First-principles data

Q: What does r²SCAN give for selenium-site tin in zinc-blende mercury(II) selenide [F-43m] (12.5% Sn doping)?
A: The theoretical energy of the lowest unoccupied state relative to the highest occupied state is 0.000 eV.

Task: estimate the HSE06 result for aluminum-site rhodium in chalcopyrite silver aluminum disulfide [I-42d] (1 in every 8 substituted).
Answer: theoretical energy of the lowest unoccupied state relative to the highest occupied state 0.000 eV, total spin moment per cell 2 Bohr magnetons and maximum atom-resolved spin moment 1.300 Bohr magnetons

Task: estimate the HSE06 result for monoclinic wolframite-type cupric tungstate (remark: not the ground state).
Answer: theoretical energy of the lowest unoccupied state relative to the highest occupied state 3.069 eV and maximum atom-resolved spin moment 0.790 Bohr magnetons
As measured, CuWO4 (triclinic cuproscheelite, P-1) has an ordered moment of 0.67 μB (for Cu).

Task: estimate the MN15 result for copper-site mercury in 3R-CuO2Y (1 in every 7 substituted).
Answer: theoretical energy of the lowest unoccupied state relative to the highest occupied state 2.884 eV, total spin moment per cell 1 Bohr magnetons and maximum atom-resolved spin moment 0.305 Bohr magnetons

Q: What does HSE06 give for rhombohedral GeIn2MnO6 [R3]?
A: The theoretical energy of the lowest unoccupied state relative to the highest occupied state is 1.826 eV and the maximum atom-resolved spin moment is 4.568 Bohr magnetons.

Q: What does optB88-vdW give for Rh substituting for Pt (site 3 of 3) in TiPt3SSe7 [Cm] (1 in 6)?
A: The theoretical energy of the lowest unoccupied state relative to the highest occupied state is 0.000 eV.

Task: estimate the r²SCAN result for trigonal Cd2Hg2Se3Te [P3m1].
Answer: theoretical energy of the lowest unoccupied state relative to the highest occupied state 0.000 eV

Task: estimate the GGA-PBEsol result for Mg3Cd3Hg9P2Te13 [Cm] (close pair).
Answer: theoretical energy of the lowest unoccupied state relative to the highest occupied state 0.000 eV

Q: What does r²SCAN+rVV10 give for silicon-site lithium in C40 chromium disilicide (1 in every 18 substituted)?
A: The theoretical energy of the lowest unoccupied state relative to the highest occupied state is 0.000 eV.

Task: estimate the HSE06 result for iodine-site tellurium in triclinic Br3Cu2HgI [P1] (1 in every 5 substituted).
Answer: theoretical energy of the lowest unoccupied state relative to the highest occupied state 0.931 eV, total spin moment per cell 1 Bohr magnetons and maximum atom-resolved spin moment 0.297 Bohr magnetons

Q: What does RS-DDH give for a neutral vacant oxygen site (site 2 of 5) in monoclinic AlLu2NbO7 [Cm] (supercell of 33 atoms)?
A: The theoretical energy of the lowest unoccupied state relative to the highest occupied state is 3.461 eV.

Task: estimate the MS1 result for selenium-site bismuth (site 3 of 3) in monoclinic Hf2SSe5Sn [Cm] (1 in every 30 substituted).
Answer: theoretical energy of the lowest unoccupied state relative to the highest occupied state 0.000 eV